Mg3MnO4 in Pmmm, orthorhombic, -1.6% biaxial strain parallel to (010) / PBEsol / unit-cell parameter a: 2.952 Å / lattice constant b: 4.314 Å / lattice parameter c: 5.955 Å / crystallographic density D_x: 4.201 g/cm3 / average nearest-neighbour interatomic distance: 2.082 Å / shortest bond length from Mn to its first coordination sphere: 2.146 Å
CHf2N4 in P-3m1, trigonal, +3% biaxial strain parallel to (0001) / HSE06 / unit-cell parameter a: 3.626 Å / lattice parameter c: 7.868 Å / crystallographic density D_x: 7.876 g/cm3 / average nearest-neighbour interatomic distance: 1.731 Å / shortest bond length from Hf to its first coordination sphere: 2.111 Å / largest Hf–ligand distance in the first coordination shell: 2.137 Å
HS2Ta in R3m, rhombohedral / r²SCAN+D3(BJ) / unit-cell parameter a: 3.322 Å / lattice parameter c: 18.86 Å / crystallographic density D_x: 6.801 g/cm3 / average nearest-neighbour interatomic distance: 2.215 Å
layered lithium chromium oxide in R-3m, rhombohedral, uniaxial [0001] strain of +0.8% / PBEsol (remark: not the ground state) / unit-cell parameter a: 2.910 Å / lattice parameter c: 14.29 Å / crystallographic density D_x: 4.322 g/cm3 / average nearest-neighbour interatomic distance: 2.026 Å / shortest bond length from Li to its first coordination sphere: 2.135 Å / largest Li–ligand distance in the first coordination shell: 2.135 Å; vs measured: unstrained LiCrO2 (alpha-NaFeO2 type layered, R-3m): a = 2.895, c = 14.389 Å (hexagonal setting, powder X-ray diffraction)
Fe3Sn in P63/mmc, hexagonal / PBEsol / unit-cell parameter a: 5.351 Å / lattice parameter c: 4.254 Å / crystallographic density D_x: 9.012 g/cm3 / average nearest-neighbour interatomic distance: 2.499 Å / shortest bond length from Sn to its first coordination sphere: 2.679 Å / largest Sn–ligand distance in the first coordination shell: 2.711 Å; vs measured: a = 5.462, c = 4.349 Å (powder XRD)
AlTi6W5 in Immm, orthorhombic, uniaxial [100] strain of -1.5% / r2SCAN / unit-cell parameter a: 4.479 Å / lattice constant b: 6.364 Å / lattice parameter c: 13.42 Å / crystallographic density D_x: 10.71 g/cm3 / average nearest-neighbour interatomic distance: 2.689 Å / shortest bond length from Al to its first coordination sphere: 2.789 Å
Co2Cr in Cmcm, orthorhombic, -2% biaxial strain parallel to (001) / r2SCAN / unit-cell parameter a: 2.408 Å / lattice constant b: 12.53 Å / lattice parameter c: 3.978 Å / crystallographic density D_x: 9.401 g/cm3 / average nearest-neighbour interatomic distance: 2.406 Å / shortest bond length from Cr to its first coordination sphere: 2.404 Å
GaNi9Sc2 in P4/mmm, tetragonal, +2.4% biaxial strain parallel to (001) / PBEsol / unit-cell parameter a: 3.721 Å / crystallographic density D_x: 7.962 g/cm3 / average nearest-neighbour interatomic distance: 2.514 Å / shortest bond length from Ni to its first coordination sphere: 2.449 Å / largest Ni–ligand distance in the first coordination shell: 2.631 Å
AsAuCa in P-6m2, hexagonal / r2SCAN / unit-cell parameter a: 4.363 Å / lattice parameter c: 4.147 Å / crystallographic density D_x: 7.577 g/cm3 / average nearest-neighbour interatomic distance: 2.767 Å / shortest interatomic distance involving Au: 2.519 Å
Ge2N2O in Cmc21, orthorhombic, uniaxial [010] strain of -2% / PBEsol / unit-cell parameter a: 9.386 Å / lattice constant b: 5.668 Å / lattice parameter c: 5.128 Å / crystallographic density D_x: 4.609 g/cm3 / average nearest-neighbour interatomic distance: 1.790 Å / shortest bond length from Ge to its first coordination sphere: 1.766 Å; vs measured: Ge2N2O (Cmc21): a = 9.312, b = 5.755, c = 5.105 Å (time-of-flight neutron diffraction, on the paper's own axes)
Pb4SSe4Sr in Immm, orthorhombic, -2% biaxial strain parallel to (100) / HSE06 / unit-cell parameter a: 4.418 Å / lattice constant b: 6.017 Å / lattice parameter c: 21.34 Å / crystallographic density D_x: 7.403 g/cm3 / average nearest-neighbour interatomic distance: 3.010 Å / shortest bond length from Se to its first coordination sphere: 3.010 Å
Cd3HgSe8Zn4 in R3m, rhombohedral, under 3 GPa / r2SCAN / unit-cell parameter a: 4.092 Å / lattice parameter c: 81.46 Å / crystallographic density D_x: 6.035 g/cm3 / average nearest-neighbour interatomic distance: 2.477 Å / shortest bond length from Cd to its first coordination sphere: 2.582 Å / largest Cd–ligand distance in the first coordination shell: 2.605 Å
Al6LaMn2Y in Fm-3m, cubic / PBEsol / unit-cell parameter a: 9.104 Å / crystallographic density D_x: 4.398 g/cm3 / average nearest-neighbour interatomic distance: 2.464 Å
beta-lithium phosphate, uniaxial [100] strain of -1% / PBEsol / unit-cell parameter a: 6.036 Å / lattice constant b: 5.247 Å / lattice parameter c: 4.853 Å / crystallographic density D_x: 2.502 g/cm3 / average nearest-neighbour interatomic distance: 1.692 Å / shortest bond length from P to its first coordination sphere: 1.551 Å; vs measured: Li3PO4 (Pmn21): a = 6.13, c = 4.87 Å (powder X-ray diffraction, on the paper's own axes); unstrained Li3PO4 (lithiophosphate, Pmn21): density = 2.479 g/cm³ (X-ray density from cell)
BiLa4S7 in P-4m2, tetragonal, under 1 GPa / r2SCAN / unit-cell parameter a: 4.096 Å / lattice parameter c: 17.10 Å / crystallographic density D_x: 5.724 g/cm3 / average nearest-neighbour interatomic distance: 2.900 Å / shortest bond length from Bi to its first coordination sphere: 2.897 Å / largest Bi–ligand distance in the first coordination shell: 2.897 Å
Nb3B2 in P4/mbm / r2SCAN / unit-cell parameter a: 6.206 Å / lattice parameter c: 3.291 Å / crystallographic density D_x: 7.870 g/cm3 / average nearest-neighbour interatomic distance: 2.229 Å / shortest bond length from Nb to its first coordination sphere: 2.453 Å / largest Nb–ligand distance in the first coordination shell: 2.813 Å; vs measured: a = 6.185, c = 3.281 Å (U3Si2 type), density = 7.95 g/cm³ (tetragonal, theoretical density from lattice)